Calculated properties

Q: What does DFT (LDA) give for Mo2PtNi (#123)?
A: The formation energy is -0.17 eV/atom.

Task: estimate the r2SCAN+D3(BJ) result for ordered BeTe0.75Se0.25 (#38).
Answer: formation energy -0.46 eV/atom

Q: What does DFT (PBEsol) give for TiPdCuIn (#216)?
A: The formation energy is -0.39 eV/atom.

Q: What does hybrid DFT (HSE06) give for ordered Sr0.5Ca0.5ZrN2 (#99)?
A: The formation energy is -1.40 eV/atom.

Task: estimate the DFT (r2SCAN) result for CrTiCoSi (#216) (remark: doubtful: the run may have ended in a false, metastable or unconverged electronic or spin state).
Answer: formation energy -0.32 eV/atom

Q: What does DFT (PBEsol) give for ZnAl2SeTe3 (#1)?
A: The formation energy is -0.50 eV/atom.

Q: What does r2SCAN+D3(BJ) give for Rb2KTcO4 (#82)?
A: The formation energy is -1.73 eV/atom.

Task: estimate the DFT (LDA) result for La4Te2Se2HF3 (#8) (remark: doubtful: it includes the strain energy of another functional's geometry).
Answer: formation energy -2.61 eV/atom

Task: estimate the r2SCAN-L result for Na2HgSiS2Se2 (#42) (remark: doubtful: it includes the strain energy of another functional's geometry).
Answer: formation energy -0.78 eV/atom

Q: What does hybrid DFT (HSE06) give for MnRhTe (#216)?
A: The formation energy is -0.62 eV/atom.

Q: What does r2SCAN+D4 give for Cs2SI4 (#139)?
A: The formation energy is -1.13 eV/atom.

Task: estimate the hybrid DFT (HSE06) result for Ti5Ir (#65).
Answer: formation energy -0.39 eV/atom

Task: estimate the DFT (LDA) result for Li2HF (C2/m).
Answer: formation energy -1.81 eV/atom

Q: What does DFT (PBEsol) give for Cu3Sn (#139)?
A: The formation energy is 0.02 eV/atom.
Experimentally, Cu3Sn (ε) has a formation enthalpy of -31 kJ/mol (298 K).

Q: What does PET-MAD-S 1.6 (machine-learned potential) give for Au3Cu (#25)?
A: The formation energy is 0.03 eV/atom.
Experimentally, Au3Cu (phase not stated) has a formation enthalpy of -16.1 kJ/mol (298 K).

Q: What does vdW-DF-cx give for YZrZnCd (#139)?
A: The formation energy is -0.24 eV/atom.

Task: estimate the MS0 result for ordered P2Se0.5S0.5 (#2) (remark: doubtful: it includes the strain energy of another functional's geometry).
Answer: formation energy -0.01 eV/atom

Task: estimate the DFT (PBEsol) result for CaHfSe3 (#2).
Answer: formation energy -1.47 eV/atom

Q: What does DFT (PBEsol) give for K2BiO3F (#107)?
A: The formation energy is -1.55 eV/atom.

Task: estimate the SevenNet-0 (machine-learned potential) result for Mg2Zr3O8 (#12).
Answer: formation energy -3.04 eV/atom

Task: estimate the optB86b-vdW result for Cu3Pd (R-3m) (remark: doubtful: it includes the strain energy of another functional's geometry).
Answer: formation energy -0.01 eV/atom

Q: What does RPA@r2SCAN give for LaPdNiZn (R3m)?
A: The formation energy is -0.51 eV/atom.

Q: What does hybrid DFT (HSE06) give for cristobalite-type PNO (#24) (remark: doubtful: it includes the strain energy of another functional's geometry)?
A: The formation energy is -1.31 eV/atom.
Experiment gives PNO (alloy, I-42d) a formation enthalpy of -371.7 kJ/mol (298 K, high-temperature solution calorimetry in sodium molybdate melt).

Q: What does DFT (PBEsol) give for SnC6Si (P3m1)?
A: The formation energy is 0.98 eV/atom.